Simulation summary

When a sheet of PtSSe (space group P-3m1) (2 layers) is calculated with r2SCAN+D3(BJ) (remark: doubtful), the electron affinity is 5.41 eV.

When the (100) surface of CaAl2Te4 (space group I422) (4.0 Å film) is calculated with r²SCAN, the electron affinity is 3.29 eV.

We ran HSE on the (10-10) face of Ag2Cr2TiSe6 (space group P-31m, No. 162) (10.8 Å thick) (remark: doubtful) and found that its electron affinity is 4.80 eV.

We ran HSE on the (010) face of CaV2O6 (space group C2/c, No. 15) (9.8 Å thick) and found that its electron affinity is 4.09 eV.

We ran LDA on a (11-20) surface slab of BaAlSnH (thickness ≈ 11 Å, indices referred to the ordered cell) and found that its electron affinity is 3.76 eV.

We ran HSEsol on the (100) face of SrSn2Te3 (space group Immm, No. 71) (9.1 Å thick) and found that its electron affinity is 3.08 eV.

In the lab, ZnTe (F-43m) shows an electron affinity of 3.53 eV. When the (10-10) face of ZnTe (space group P63mc, No. 186) (7.4 Å thick) is calculated with HSE06@PBE, the electron affinity is 3.43 eV.

When a freestanding sheet of WMoS2Te2 (space group Pm, No. 6) (number of layers: 2) is calculated with r2SCAN+rVV10 (remark: doubtful), the electron affinity is 5.21 eV.

When the (010) face of LiAlSe2 (space group Pna21, No. 33) (12.4 Å thick) is calculated with optB88-vdW, the electron affinity is 3.10 eV.

When the (100) face of Ba2PbF6 (space group Immm, No. 71) (8.6 Å thick) is calculated with GGA-PBEsol, the electron affinity is 0.82 eV.

When the (100) surface of B5P2AsSb2 (space group C2) (7.7 Å film) is calculated with SCAN, the electron affinity is 4.59 eV.

We ran GGA-PBEsol on a sheet of CuC4N2H4Cl2 and found that its electron affinity is 4.81 eV.

When a (100) film of BeTl2SiTe4 (about 8 Å thick (on the ordered crystal's own axes), with Se for the outermost Te) is calculated with HSE, the electron affinity is 4.88 eV.

When the (100) face of BaSrW2O8 (space group I-4m2, No. 119) (7.8 Å thick) is calculated with vdW-DF3-opt1, the electron affinity is 2.71 eV.

When the (100) face of SrAu2SiSe4 (space group I222, No. 23) (9.8 Å thick) is calculated with GGA-PBEsol, the electron affinity is 3.64 eV.

When the (100) face of perovskite YGaO3 (space group Pnma, No. 62) (5.5 Å thick) is calculated with GGA-PBEsol, the electron affinity is 3.09 eV.